Simulation summary

r2SCAN run on Wadsley–Roth Nb9VO25 (100) finished: surface energy per unit area = 0.89 J m⁻²
r2SCAN run on monoclinic nickel metasilicate (space group C2/c, No. 15) finished: shear modulus = 60 GPa, elastic modulus = 155 GPa
r2SCAN run on tetragonal SrAl12 (001) (space group I4/mmm, No. 139) finished: surface energy per unit area = 0.86 J m⁻²
HSE06 run on half-Heusler LiMgSb (space group F-43m) finished: calculated direct gap E_g^dir = 2.18 eV, calculated E_g (with SOC) = 1.26 eV
HSE06 run on monoclinic Bi8In3Nb4BO28 (space group P2/m, No. 10), spin-paired calculation finished: calculated direct gap E_g^dir = 3.17 eV, calculated density = 7.97 g cm⁻³
r2SCAN run on RbPd2Te3 (space group R-3m) finished: incompressibility = 22 GPa
PBEsol run on monoclinic Li9SrPd3 (space group C2/m, No. 12), compare: elements finished: GGA-PBEsol bandgap E_g = 0.00 eV
r2SCAN+rVV10 run on MoSb2O6 (space group C2/m) finished: total magnetic moment per atom = 0.00 μB per atom
r2SCAN run on η-Ti3Zn3O finished: surface energy of the most stable facet and termination = 1.60 J m⁻²
r2SCAN run on orthorhombic BaYCuS3 (space group Cmcm, No. 63), gap: HSE06, wavelength: 589, thickness: 500 finished: calculated Kane energy parameter of the lowest vertical band-to-band transition = 0.01 eV
r2SCAN+rVV10 run on trigonal Ti3O (space group P-31c, No. 163) finished: average volume per atom = 13.4 Å³/atom; vs lab value: volume = 13.72 Å³/atom (diffraction)
r2SCAN+rVV10 run on rhombohedral MgZr(BO3)2 (space group R-3, No. 148) finished: calculated density = 3.95 g cm⁻³, formation energy ΔE_cp relative to the most competing phases = 18 meV/atom, energy of cohesion = 6.83 eV atom⁻¹
r2SCAN run on orthorhombic Ti2Ta3B6 (131) (space group Cmmm, No. 65) finished: surface energy per unit area = 3.24 J m⁻²
r2SCAN run on tetragonal AcIr2In2 (space group P4/nmm, No. 129) finished: average volume per atom = 22.9 Å³/atom
HSE06 run on monoclinic Ba2Ag2HfSe5 (space group C2/m, No. 12) finished: ΔE for the lowest-energy site swap of two unlike atoms = 0.94 eV
r2SCAN+U run on orthorhombic MnFeSiO5 (space group Pnnm, No. 58), neutral O vacancy (V_O), oxygen chemical potential at its upper limit finished: E_form = 3.32 eV